Simulation summary

crystal  space group  case  theory  remark  theoretical band gap [eV]  measured
AuIn₅S₄Se₄  P4̄2m, no. 111  at the lattice parameters of AgIn₅S₄Se₄  GGA-PBEsol  doubtful: the gap is so narrow that the bands may be crossed or inverted  0.03  -
SiO₂  P3̄m1, no. 164  -  r²SCAN+D3(BJ)  -  7.30  SiO2 (quartz, P3121): band gap = 9.0 eV (approximate)
LaVO4  I41/a  -  AM05+U  -  3.16  LaVO4 (monoclinic monazite, P21/c): band gap = 3.5 eV (powder)
AgGeP  R3m, no. 160  -  DFT-LDA  -  0.55  -
Rb₂Zn₂OSe₂  C2/m, no. 12  [100] axis strained uniaxially by +2%  DD-r²SCANH  -  3.82  -
MgZn₄S₃Se₂  R3m, no. 160  uniaxial strain ∥ [11̄00]: +3.6%, transverse dimensions constant  HSE  -  2.43  -
K₂YO₆I  Fm3̄m, no. 225  -  DD-r²SCANH+SOC  -  5.86  -
V₃Nb  P4/mmm, no. 123  at the lattice parameters of V₃W  HSE  -  0.00  -
SnTiTe4  P2/m  -  r²SCAN+D3(BJ)  -  0.00  -
YAgS₂  P2/m, no. 10  -  HSE  -  2.83  -
LiAgGa2Te4  I-4  +1.2% uniaxial strain along [110]  r²SCAN  -  1.46  -
RbSiH₂  C2, no. 5  +2% biaxial strain parallel to (100), zero out-of-plane strain  WC  -  2.15  -
CsSrSb  P4/nmm  -  DD-RSH-CAM  -  2.11  -
La₄TeSe₃S₂  Pm, no. 6  -  DFT-LDA  -  1.40  -
TlVF₆  R3̄m, no. 166  -  GW (G0W0 from r²SCAN)  -  6.24  -
TaNbMo8  P-1  -  r²SCAN  -  0.00  -